Mn$_2$ScSb$_2$ (space group P-3m1, trigonal) (-1.2% biaxial strain in the (0001) plane) was studied in MACE-MPA-0 (machine-learned potential), where its strain energy equals 1.489 meV per atom and its average in-plane stress (tensile positive) equals -0.909 GPa.
SnCSi$_2$O$_8$ (space group C2, monoclinic) (-0.75% biaxial strain in the (001) plane) was studied in SCAN, where its computed direct band gap equals 3.440 eV.
W$_4$Se$_7$Te (space group Pm, monoclinic) (-1.6% biaxial strain in the (001) plane) was studied in GFN1-xTB (tight binding) (remark: doubtful: it relaxed to a cell whose proportions differ from the given one's by over 8%), where its computed band-gap energy equals 0.78 eV.
Within HSE, VZr$_{11}$O$_{24}$ (space group Pmm2, orthorhombic) is found to have a computed band-gap energy of 3.03 eV.
Zn$_6$K$_2$O$_7$ (space group P4$_2$/mnm, tetragonal) (+0.75% biaxial strain in the (100) plane) was studied in GGA-PBEsol, where its atomic volume equals 13.1 Å³ per atom. When unstrained Zn6K2O7 (P42nm) is measured, the volume is 13.20 Å³/atom (diffraction).
half-Heusler SnPtHf was studied in B3PW91, where its computed direct band gap equals 2.999 eV.
Within r²SCAN, Zr$_2$N$_2$O (space group Cc, monoclinic) (on the lattice of Ti2N2O) is found to have a mean nearest-neighbour distance of 1.948 Å and a mean distance between the Zr site and its first-shell neighbors of 2.045 Å.
ilmenite-type LiAsO$_3$ (space group R-3, rhombohedral) was studied in optB86b-vdW, where its computed direct band gap equals 4.178 eV.
O2-LiCoO2 ((0001) in-plane biaxial strain of -2.25%) was studied in GGA-PBEsol, where its softest optical mode frequency at q = 0 (negative if unstable) equals 75.49 cm^-1.
Ca2H3PO6 (space group P-62m) was studied in GGA-PBEsol, where its atomic volume equals 10.2 Å³ per atom.
TiV2WN4 (space group Pmm2) was studied in PET-OMat-S (machine-learned potential), where its bulk modulus K equals 331 GPa.
high quartz (SiO$_2$) (+1% biaxial strain in the (0001) plane) was studied in GGA-PBE, where its computed direct band gap equals 5.747 eV. In the lab, unstrained SiO2 (P42/mnm) shows an optical gap of 8.75 eV (single crystal, 290 K, optical absorption threshold).
Within r²SCAN, Mg$_3$S$_2$Se (space group P3m1, trigonal) is found to have a ρ$_{calc}$ of 2.507 g/cm3, a mean nearest-neighbour distance of 2.469 Å, an a of 4.069 Å, a lattice parameter c of 9.980 Å and an average distance from the Mg site to its 4 nearest neighbors of 2.493 Å.
Within MACE-MPA-0 (machine-learned potential), NiRu2Co (space group P-6m2) is found to have an elastic tensor component C$_{44}$ of 114.0 GPa, a Poisson's ratio (Hill) of 0.288, a v$_L$ (polycrystal) of 6.265 km s⁻¹, an aggregate shear-wave velocity V$_S$ of 3.419 km s⁻¹ and a Θ$_D$ (elastic) of 489.0 K.
Within GGA-PBEsol, MgZn7Se8 (space group Pm) is found to have a ρ$_{calc}$ of 5.046 g/cm3, a mean nearest-neighbour distance of 2.449 Å, an a of 6.944 Å, a lattice constant b of 4.008 Å, a lattice parameter c of 13.17 Å and a lattice angle β of the conventional cell of 90.02 °.
PbNbO3 (space group Pm-3m) (-3.6% biaxial strain in the (001) plane, other dimensions held) was studied in GGA-PBE, where its electronic DOS in a window of about ±0.2 eV centered on the Fermi energy equals 0.349 states/eV per atom.
Within GFN1-xTB (tight binding), SiSn (space group Fmmm) (-3.6% biaxial strain in the (010) plane, other dimensions held) (remark: doubtful: it relaxed to a cell whose proportions differ from the given one's by over 8%) is found to have a strain energy of 37.15 meV per atom and an average in-plane stress (tensile positive) of -6.521 GPa.
In4Ga3As7 (space group R3m) (R3m order with 43% unlike pairs) was studied in PET-OMAD-S+D3(BJ) (machine-learned potential), where its atomic volume equals 25.1 Å³ per atom.
FePd (space group R-3m) was studied in MEAM (force field), where its atomic volume equals 13.7 Å³ per atom.
Within SevenNet-0 (machine-learned potential), Cu$_2$Mg Laves phase is found to have an atomic volume of 14.4 Å³ per atom. When Cu2Mg (Fd-3m) is measured, the volume is 14.42 Å³/atom (diffraction).
SrHfZn2 (space group P4/mmm) (+2% uniaxial strain along [001]) was studied in GGA-PBE, where its electronic DOS in a window of about ±0.2 eV centered on the Fermi energy equals 0.596 states/eV per atom, its strain energy equals 1.317 meV per atom and its tension-positive uniaxial stress equals 1.052 GPa.
Within r²SCAN, Zn$_3$MgO$_4$ (space group P3m1, trigonal) (+1% biaxial strain in the (0001) plane, other dimensions held) is found to have a computed band-gap energy of 1.57 eV. In the lab, Zn3MgO4 (alloy, P63mc) shows a band gap of 3.83 eV (film, optical absorption).
AlIn$_6$N$_7$ (space group C2/m, monoclinic) was studied in GGA-PBE, where its atomic volume equals 12.4 Å³ per atom.
SnSiO4 (space group P63) was studied in GGA-PBE, where its atomic volume equals 19.8 Å³ per atom.
VSiO$_4$ (space group I4$_1$md, tetragonal) was studied in LDA, where its maximum site-projected spin moment equals 0.969 μ_B.
Within GGA-PBE, TiSiC$_2$ (space group Pm, monoclinic) (Pm order with 67% unlike pairs) is found to have a computed band-gap energy of 0.40 eV.
A sheet of Sn4S5Se3 (+2.4% biaxial strain in its plane) was studied in PBEsol+D3 (remark: doubtful), where its valence band maximum below the vacuum level equals 6.38 eV.
Within GFN1-xTB (tight binding), a 2D form of W$_2$S$_3$Se (+1.5% uniaxial strain along a shortest lattice vector) is found to have a computed direct band gap of 2.037 eV.
AlGa$_3$Sb$_4$ (space group Amm2, orthorhombic) was studied in LDA, where its atomic volume equals 28.0 Å³ per atom.
Within HSE, cubic TiSrO$_3$ (-1.5% biaxial strain in the (111) plane) is found to have a computed direct band gap of 3.652 eV. Experimentally, unstrained TiSrO3 (perovskite, Pm-3m) has a smallest direct gap of 3.75 eV (ellipsometry).
SnSi$_7$Ge$_8$ (space group Cm, monoclinic) (+2.4% biaxial strain in the (100) plane, other dimensions held) was studied in HSE06@PBE, where its computed band-gap energy equals 0.54 eV.
Sc$_4$N$_3$F$_3$ (space group C2, monoclinic) (+1% uniaxial strain along [100]) was studied in GGA-PBEsol, where its longest center-to-vertex distance in the N coordination polyhedron equals 2.266 Å and its mean ε$_{trans}$ equals -0.478 %.